DFT results

[r2SCAN meta-GGA] Sn7WO16 in R-3: B_0 = 212 GPa
[r2SCAN+rVV10] cubic ordered In0.125Ga0.875Sb in F-43m, O interstitial (O_{i}): volume occupied by a single inserted O atom = 13.3 Å³, change in total magnetic moment of the cell on adding one O atom = 0.00 Bohr magnetons
[HSE06 hybrid DFT] tetragonal AlLiSe2 in I-42d: computed energy band gap = 3.93 eV; vs experiment: AlLiSe2 (Pna21): band gap 3.6 eV (powder, optical band gap)
[r2SCAN+rVV10] ZnAl2Se4 in I-4: density = 4.35 g/cm3, formation energy ΔE_cp relative to the most competing phases = -28 meV per atom, atomization energy per atom = 3.83 eV atom⁻¹; vs experiment: density 4.37 g/cm³ (direct experimental density, not x-ray)
[r2SCAN+rVV10] (01-12) rhombohedral CuF6U surface in R-3: vacuum work function = 5.69 eV
[r2SCAN meta-GGA] cubic GaMn7N2 in Fm-3m: elastic shear modulus = 83 GPa, Young's modulus E = 204 GPa
[r2SCAN meta-GGA] hexagonal Nb5Pt3 in P63/mcm (remark: the magnetic order is undecided): maximum local magnetic moment = 0.33 Bohr magnetons, magnetisation μ_0M = 0.12 T, spin polarization ratio at the Fermi energy (absolute value) = 18 %, energy of the lowest non-ferromagnetic order relative to the ferromagnetic state = 1 meV per magnetic atom
[DFT (PBEsol)] hexagonal La2NiSb2 in P63/mmc: magnetic moment = 0.00 μB per atom
[r2SCAN+rVV10] monoclinic In7La3Pd4 in C2/m: volume per atom = 22.9 Å³/atom
[r2SCAN meta-GGA] tetragonal CaCu4P2 in P42/mnm: ΔE_f = -0.51 eV atom⁻¹
[G0W0 with spin-orbit coupling] B3 BeTe: computed energy band gap = 2.96 eV; vs experiment: band gap 2.8 eV (zinc blende, 300 K, indirect, optical reflection)
[r2SCAN+rVV10] orthorhombic CeInSb2 in C2221 (remark: with most of the surface rearranged): particle elongation (Gibbs–Wulff construction) = 1.04, flatness of the equilibrium crystal habit = 1.018, relative area of the most exposed facet family in the Wulff construction = 23 %, area-averaged γ of the equilibrium crystal shape (ECS) = 0.84 J/m², formation energy at a particle size of 5 nm = -0.564 eV atom⁻¹, equilibrium morphology sphericity = 0.95
[HSE06 hybrid DFT] orthorhombic BO3Y in Pnma: computed energy band gap = 6.72 eV
[r2SCAN meta-GGA] (10-10) hexagonal GaO3Sc surface in P63cm: surface energy γ = 1.36 J/m²
[r2SCAN meta-GGA] tetragonal GdGe2Mn2 in I4/mmm: B_0 = 82 GPa
[r2SCAN+rVV10] monoclinic CoPb23Sn8Te32 in Cm: density = 7.63 g/cm3, formation energy ΔE_cp relative to the most competing phases = 25 meV per atom, atomization energy per atom = 3.28 eV atom⁻¹, D(E_F) = 0.00 per eV per atom